Computed values

When orthorhombic Sr5Mg24Si18 in Cmmm is calculated with LDA, the density is 2.52 g/cm³, the energy above competing phases is 34 meV/atom and the states at Fermi level is 0.25 per eV per atom.

We ran r²SCAN on the (100) surface of VRu3Ir2 in P1 and found that its surface energy is 2.98 J/m2.

When the (010) surface plane of orthorhombic Ga5O6(BO3) in Cmc21 is calculated with the study of adsorption in HSE06+D4 (starting from r2SCAN's structures) (remark: at this coverage), the adsorption energy of H by HSE06+D4 is 0.54 eV.

We ran r²SCAN on rhombohedral Y2WIr3 (02-21) in R-3m and found that its work function is 3.74 eV.

When tetragonal hafnium molybdate in P4/nnc is calculated with HSE06, the calculated least direct gap is 4.65 eV and the calculated band gap with spin-orbit coupling is 4.53 eV.

We ran r2SCAN+U on a neutral vacant O site (Va(O)) in orthorhombic nickel(II) niobate in Pbcn (O-rich limit) and found that its formation energy is 5.92 eV.

When cubic ordered Zr0.5Ti0.5Co2 (210) in F-43m is calculated with r²SCAN, the surface energy is 2.52 J/m2.

We ran r2SCAN+rVV10 on hexagonal Cd(SH)Cl in P63mc and found that its electrons' distance to the next band at their edge is 1.45 eV, its holes' least distance to the next band, among the states near their edge is 0.00 eV, its hole mass in the lightest direction is 1.51 mₑ, its hole mass in the heaviest direction is 9.46 mₑ, its distance from the holes' edge to the other spin's is 0.00 eV and its holes' distance to the next band at their edge is 0.00 eV.

When monoclinic K2Zn(N3)N in P2/m is calculated with r2SCAN+rVV10, the formation energy is -0.09 eV/atom.

When matlockite-type bismuthyl iodide is calculated with r2SCAN+rVV10, the barrier to sliding is 5.23 meV/Å² and the barrier to sliding, at the harder gap if there are two is 5.23 meV/Å².

We ran HSE06 on monoclinic CaCdTeO5 in C2 and found that its calculated least direct gap is 3.19 eV.

We ran r2SCAN+rVV10 on monoclinic ordered In0.2Ga0.8As (100) in P21 and found that its surface energy is 0.74 J/m2.

When triclinic LiCuO2 in P-1 is calculated with r2SCAN+U+rVV10, the formation energy is -1.22 eV/atom.

When YWN3 in Pna21 is calculated with r²SCAN, the net magnetic moment is 0.00 μB/atom.

We ran r²SCAN on triclinic ScTi9N9 (-121) in P-1 and found that its adsorption energy of whole H2 in r2SCAN is -0.15 eV.

When monoclinic BaAlGeN3 in P21 is calculated with HSE06, the formation energy is -0.85 eV/atom.

We ran r2SCAN+rVV10 on HfSi2N4 in P-3m1 and found that its formation energy is -1.34 eV/atom.

When Cs2BaSrI6 in P21/c is calculated with r²SCAN, the density is 3.93 g/cm³, the energy above competing phases is 22 meV/atom and the cohesive energy is 3.20 eV/atom.

When monoclinic Ni3VW2O12 in P2/c is calculated with r²SCAN, the shear modulus is 76 GPa and the Young's modulus is 197 GPa.

We ran the study of a defect in HSE06 (on r2SCAN's structures) on F substituting for O (F(O)) in monoclinic lanthanum chloride molybdate in P21/c and found that its dopant donor level below the conduction-band bottom, by HSE06 is 1.46 eV and its defect's deepest level by HSE06, from the nearer band edge is 1.46 eV.

When monoclinic BaCaZn2Ga2O7 in Pc is calculated with r²SCAN, the density is 5.22 g/cm³, the energy above competing phases is 21 meV/atom and the cohesive energy is 4.80 eV/atom.

When the (170) surface of TiVB3 in Cmcm is calculated with r²SCAN, the work function is 4.62 eV.

When monoclinic Ca2Ge3O8 in C2/m is calculated with HSEsol, the formation energy is -2.33 eV/atom.

We ran r²SCAN on tetragonal ordered SiTe1.25Se0.75 in I-4 and found that its net magnetic moment is 0.00 μB/atom.

We ran r²SCAN on rhombohedral Co3ZnGe4 in R-3m and found that its density is 8.03 g/cm³, its energy above competing phases is 82 meV/atom, its cohesive energy is 3.90 eV/atom and its states at Fermi level is 0.61 per eV per atom.

We ran r²SCAN on orthorhombic ordered Mg0.3Zn0.7F2 (110) in Cmmm and found that its surface energy is 0.72 J/m2.

We ran r²SCAN on tetragonal LiAgMg3Ge2S8 in P-4 and found that its formation energy is -0.99 eV/atom.

When monoclinic Li3Tl3Cu2In2S10 in C2 is calculated with r²SCAN, the density is 4.79 g/cm³, the energy above competing phases is 9 meV/atom and the cohesive energy is 3.37 eV/atom.

When AlWO4 in P21/c is calculated with r2SCAN+U, the volume is 9.9 Å³/atom. As measured, AlWO4 (C2/m) has a volume of 9.78 Å³/atom (diffraction).

We ran r²SCAN on monoclinic Ca2GaTaO6 (100) in P21/c and found that its surface energy is 1.41 J/m2.

We ran r²SCAN on trigonal PbZnO2 in P-3m1 and found that its density is 6.94 g/cm³, its energy above competing phases is 62 meV/atom and its cohesive energy is 3.87 eV/atom.

When rhombohedral KScTeSe in R3m is calculated with r2SCAN+rVV10, the density is 4.20 g/cm³, the energy above competing phases is 16 meV/atom and the cohesive energy is 4.25 eV/atom.